Simulation summary

GGA-PBEsol predicts that Y3In2N5 (Immm) has a volume of 13.7 Å³/atom. r2SCAN meta-GGA gives Sn2PdY (P4/nmm) (remark: without LO-TO splitting) a highest zone-center phonon frequency of 184 cm-1. r2SCAN meta-GGA predicts that Al4NiRu3 (Cmmm) (+0.8% [001] uniaxial strain) has a density of states within about 0.2 eV of the Fermi level of 0.481 states/eV per atom, an energy relative to the unstrained cell of 0.654 meV/atom and a uniaxial stress, positive in tension of 2.039 GPa. HSE06 hybrid DFT predicts that AuRbCs4O2Te (P4/mmm) (keeping the Cs4RbAuO2Se lattice) (remark: doubtful) has a mean electron effective mass of 0.86 m_e. DSH predicts that Bi4SrBaO12 (C2/m) (-0.8% isotropic strain within the (001) plane) has a calculated band gap of 3.79 eV. GGA-PBEsol gives WNb4 (C2/m) a calculated band gap of 0.00 eV. r2SCAN meta-GGA predicts that Cu2SiSe3 (Cc) (-2.4% isotropic strain within the (010) plane) has a longest distance from Cu to its first shell of neighbours of 2.417 Å and a strain normal to the (010) plane of 1.895 %. r2SCAN meta-GGA predicts that CuCaOTe (P4/nmm) (remark: doubtful) has a density of states within about 0.2 eV of the Fermi level of 0.755 states/eV per atom. HSE06 hybrid DFT predicts that V3GaC (Pm-3m) has a density of states within about 0.2 eV of the Fermi level of 0.261 states/eV per atom, a spin polarisation near the Fermi level of -5.19 % and a largest spin moment on one atom of 1.462 μB. GGA-PBEsol gives NbTaB4 (P6/mmm) (remark: doubtful) a density of states within about 0.4 eV of the Fermi level of 0.312 states/eV per atom. GGA-PBEsol gives GaFeCr2N (P4/mmm) (+2.4% isotropic strain within the (001) plane) a net magnetic moment of 0.28 μB/atom. MACE-MPA-0 (machine-learned potential) gives Ga3SbN2As2 (Pm) (remark: without LO-TO splitting) a highest zone-center phonon frequency of 476 cm-1. HSE03 gives P (R-3m) a calculated band gap of 0.00 eV. Measurements on P (black phosphorus, Cmce) find a band gap of 0.31 eV (single crystal, literature experiment). HISS gives W2LaSiGeC (P4mm) (keeping the LaCr2SiGeC lattice) a calculated band gap of 0.00 eV. r2SCAN0 predicts that CH3Cl3Sn (Pnma) (2 GPa) has a calculated smallest direct gap of 6.183 eV. r2SCAN meta-GGA predicts that Ag5Pd4 (C2/m) (+1.5% isotropic strain within the (001) plane) has a longest distance from Ag to its first shell of neighbours of 2.891 Å and a strain normal to the (001) plane of -1.802 %.